1. MgYPdAu(110) (F-43m, cubic), thickness t = 11.9 Å: optB86b-vdW work function Φ 3.6 eV
2. Tl2ReCl2Br4 (C2/m, monoclinic): optB86b-vdW (remark: not the ground state) max. atomic spin moment m_s 2.291 Bohr magnetons
3. PdZrF6 (R-3, rhombohedral), neutral Pd vacancy (V_Pd), cell size N_atoms = 32: hybrid DFT (HSE06) N(E) within ~0.4 eV of E_F 0.230 states/eV per atom
4. Nb2IrSi2 (P4/mbm), (100) surface, 9.2 Å film: hybrid DFT (HSE06) work function Φ 4.3 eV
5. B2PSb(11-20) (R3m, rhombohedral), thickness t = 6.9 Å: rSCAN ionization potential (IP) 5.3 eV
6. MnFeSi2 (Fm-3m, cubic), Cu-for-Mn substitution (Cu_Mn), 1 out of 8: SevenNet-l3i5 (machine-learned potential) substitution energy E_sub 1.4 eV
7. PdNiAu6 (I4/mmm, tetragonal): DFT (PBEsol) single-crystal elastic constant C33 198.0 GPa, single-crystal elastic constant C44 54.86 GPa, ν_VRH 0.424, polycrystalline longitudinal sound velocity 3.547 km s⁻¹, v_t (polycrystal) 1.285 km s⁻¹, Debye characteristic temperature from elastic data 172.9 K
8. Ti2Ir (I4/mmm, tetragonal), neutral Ir-on-Ti antisite defect (Ir_Ti), 27-atom supercell, Ir-rich conditions: MS-PBEl (remark: doubtful: it includes the strain energy of another functional's geometry) ΔE_f -0.6 eV
9. Zr3TiNi4In2Sb2 (C2, monoclinic): PET-OMat-S (machine-learned potential) ΔH_f -0.6 eV per atom
10. Sn2PtS3Se3 (P3m1, trigonal): HSE06+D3(BJ) calculated largest gap near E_F 0.740 eV, calculated occupied-unoccupied gap 0.740 eV
11. Ir4Ni (R-3m), (10-11) surface, 9.3 Å film: hybrid DFT (HSE06) (remark: doubtful: it includes the strain energy of another functional's geometry) γ_surf 3.2 J m⁻²
12. La2WMoC3(010) (Cm, monoclinic), thickness t = 6.8 Å: DFT (PBEsol) N(E) within ~0.2 eV of E_F 0.598 states/eV per atom
13. HfZrTiPd4As4 (P1), neutral Pd vacancy (site 4 of 4), 33-atom cell: hybrid DFT (HSE06) calculated occupied-unoccupied gap 0.000 eV
14. NbCrTe5 (P2_1/m, monoclinic): DFT (PBEsol) magnetization M 0.4 μB per atom
15. PbSnSe2(100) (P4/nmm, tetragonal), thickness t = 8.7 Å: hybrid DFT (HSE06) calculated direct band gap 1.269 eV
16. K2SCl4Br2 (I4/m), (101) surface, 5.7 Å film: PBEsol+D3(BJ) EA 4.2 eV
17. Ba2Mg4In3Ga (C222, orthorhombic), Ag-for-In substitution (Ag_In) (5-fold site), 1 out of 9: DFT (r2SCAN) lattice parameter along the a axis 7.090 Å, lattice parameter b 6.914 Å, cell parameter along the c axis 11.78 Å, ⟨d_NN⟩ (dopant site, 5-fold coordination) 2.779 Å, change in cell volume per atom -0.917 %
18. zircon-type HfSiO4, Pd-for-Hf substitution (Pd_Hf), 1 out of 8: DFT (r2SCAN) substitution energy E_sub 13.2 eV
19. SrY2O4 (Fd-3m, cubic): DFT (PBEsol) average electron effective mass 0.44 m0
20. Hf2TaIr (P4/mmm, tetragonal): DFT (PBEsol) ΔH_f -0.4 eV per atom
21. YbNiAl (P31m, trigonal), Sc-for-Yb substitution (Sc_Yb), 1 out of 9: DFT (PBEsol) (remark: doubtful) N(E) within ~0.4 eV of E_F 0.617 states/eV per atom
22. YNi4GaAl2(10-10) (R-3m, rhombohedral), thickness t = 4.6 Å: r2SCAN+rVV10 N(E) within ~0.2 eV of E_F 0.604 states/eV per atom
23. NaCuZrS3 (Cmcm, orthorhombic), Ag-for-Cu substitution (Ag_Cu), 1 out of 6: hybrid DFT (HSE06) calculated largest gap near E_F 1.508 eV, calculated occupied-unoccupied gap 1.508 eV [measured: undoped NaCuZrS3 (Cmcm): band gap 1.4 eV (powder, diffuse reflectance)]
24. TiNiAl3 (Cmcm): MS2 (remark: doubtful: it includes the strain energy of another functional's geometry) ΔH_mix relative to Ti2Al3 (I4/mmm) and Ni2Al3 (I4/mmm) 151.2 meV/atom